DFT results

## triclinic O₂Si (P1), neutral Oᵢ, 24 atoms per supercell
GGA-PBEsol results
maximum displacement of a host atom from its unrelaxed position: 0.875 Å

## CoS2 (Pa-3), (001) surface, 10.8 Å film
GGA-PBEsol results
electronic density of states near the Fermi level (within about 0.2 eV): 0.501 states/eV per atom
largest local magnetic moment (spin contribution): 0.261 μ_B

## orthorhombic GeSiTi (100) surface (Fdd2), 6.2 Å slab
GGA-PBE results
nearest-neighbor distance averaged over all atoms: 2.529 Å
separation of the film's two opposite outermost atomic planes: 5.244 Å
shortest interatomic contact: 2.483 Å

## rhombohedral Cd₂HgMg₂S₅ (112̄0) surface (R3m), 6.1 Å slab
GGA-PBEsol results
computed lowest direct band-gap energy E_dir: 1.895 eV

## GeNi₂Si, (100)-oriented slab, ≈9-Å-thick layer
GGA-PBEsol results
electron work function: 4.74 eV

## Sc3AlN4 (Pm-3m)
LDA results
V/N: 10.3 Å³/atom

## tetragonal AgBr₆Cs₂In (I4/mmm)
SCAN results
computed widest gap in the density of states around EF: 0.589 eV
computed energy separation between the highest filled and lowest empty states: 0.571 eV
expt.: AgBr6Cs2In (Fm-3m): optical gap = 2.36 eV (powder, diffuse reflectance)

## Sc3GaAl4N8 (R-3m)
PET-OMat-S (machine-learned potential) results
bulk modulus: 223 GPa

## AgSe (F-43m), (110) surface, 14.8 Å film
MACE-MPA-0 (machine-learned potential) results
surface energy: 0.17 J/m2

## B20 MnSi (001) surface, 8.9 Å slab
LDA results
net magnetic moment μ: 0.67 Bohr magnetons per atom

## triclinic O₄Sn₃Zn (P1̄)
r²SCAN+D3(BJ)-ATM results
computed widest gap in the density of states around EF: 1.292 eV
computed energy separation between the highest filled and lowest empty states: 1.292 eV

## TaSi4C5 (P3m1)
r²SCAN results
remark: doubtful: the average over energy may be far from the value at the Fermi level itself, and can even change the other way
electronic density of states near the Fermi level (within about 0.4 eV): 0.164 states/eV per atom